Task: estimate the BLYP result for PrRu4P12 in #204.
Answer: volume 16.6 Å³ per atom

Q: What does HSEsol give for Ca2Ge in Pnma?
A: The volume is 27.3 Å³ per atom.
When Ca2Ge (P63mc) is measured, the volume is 31.39 Å³/atom (diffraction).

Q: What does RPBE give for CoS2 in Pa-3?
A: The volume is 14.4 Å³ per atom.
When it is measured, the volume is 14.16 Å³/atom (295 K, diffraction).

Q: What does rVV10 give for Re2C in P63/mmc?
A: The volume is 12.0 Å³ per atom.

Task: estimate the rev-vdW-DF2 result for C15 CsBi2.
Answer: volume 38.1 Å³ per atom

Task: estimate the rVV10 result for Cs2SnP2Se6 in #14.
Answer: volume 33.2 Å³ per atom
When it is measured, the volume is 32.97 Å³/atom (293 K, diffraction).

Q: What does BEEF-vdW give for K2EuGeSe5 in #14?
A: The volume is 31.0 Å³ per atom.
As measured, it has a volume of 29.22 Å³/atom (167 K, diffraction).

Task: estimate the RPBE result for dicobalt boride in #140.
Answer: volume 8.9 Å³ per atom
When it is measured, the volume is 8.85 Å³/atom (diffraction).

Q: What does DFT (LDA) give for rock-salt strontium selenide?
A: The volume is 28.7 Å³ per atom.
In the lab, it shows a volume of 30.23 Å³/atom (diffraction).

Q: What does DFT-HSE06 give for W5B21 in #176?
A: The volume is 8.4 Å³ per atom.

Task: estimate the B3LYP result for alpha-manganese arsenide.
Answer: volume 19.4 Å³ per atom
Experimentally, MnAs (Pnma) has a volume of 16.73 Å³/atom (diffraction).

Task: estimate the r2SCAN+D3 result for corundum-type chromium(III) oxide.
Answer: volume 9.6 Å³ per atom
Experiment gives Cr2O3 (R-3c) a volume of 9.62 Å³/atom (diffraction).

Task: estimate the r2SCAN0 result for lithium perchlorate in #62.
Answer: volume 11.6 Å³ per atom
In the lab, it shows a volume of 12.05 Å³/atom (diffraction).

Task: estimate the MACE-MPA-0 (a learned potential that was trained on PBE), at its own relaxed structure and not DFT's result for B33 HfPt in #63.
Answer: volume 18.9 Å³ per atom
Experimentally, HfPt (Pm-3m) has a volume of 16.85 Å³/atom (diffraction).

Task: estimate the optB86b-vdW result for lacunar spinel GaV4Se8 in #216.
Answer: volume 20.1 Å³ per atom
In experiments on it, the volume is 20.02 Å³/atom (diffraction).

Task: estimate the vdW-DF3-opt2 result for CaCu5-type lanthanum pentanickel in #191.
Answer: volume 14.0 Å³ per atom
Experiment gives LaNi5 (P6/mmm) a volume of 14.42 Å³/atom (diffraction).

Q: What does revPBE+D3 give for neodymium orthoferrite in #62?
A: The volume is 12.0 Å³ per atom.
In the lab, NdFeO3 (Pnma) shows a volume of 11.82 Å³/atom (293 K, diffraction).

Task: estimate the DFT-r2SCAN result for Ga4SnSe7 in #7.
Answer: volume 27.1 Å³ per atom
Experimentally, it has a volume of 26.25 Å³/atom (293 K, diffraction).

Q: What does DFT-r2SCAN give for mercury chromium selenide in #227?
A: The volume is 22.7 Å³ per atom.

Q: What does vdW-DF3-opt2 give for hexagonal copper monosulfide?
A: The volume is 16.9 Å³ per atom.
As measured, it has a volume of 16.82 Å³/atom (55 K, diffraction).

Task: estimate the optB86b-vdW result for Li2MoO3(TeO3) in P21/c.
Answer: volume 12.2 Å³ per atom
Experiment gives Li2MoO3(TeO3) (P21/c) a volume of 12.17 Å³/atom (293 K, diffraction).

Q: What does HSE06+D3 give for Hg3AsS4Br in #186?
A: The volume is 24.1 Å³ per atom.

Task: estimate the vdW-DF-cx result for B2 LaAg.
Answer: volume 26.5 Å³ per atom
In the lab, it shows a volume of 26.58 Å³/atom (diffraction).

Task: estimate the r2SCAN+D4 result for K6Yb3P5S20 in #15.
Answer: volume 27.9 Å³ per atom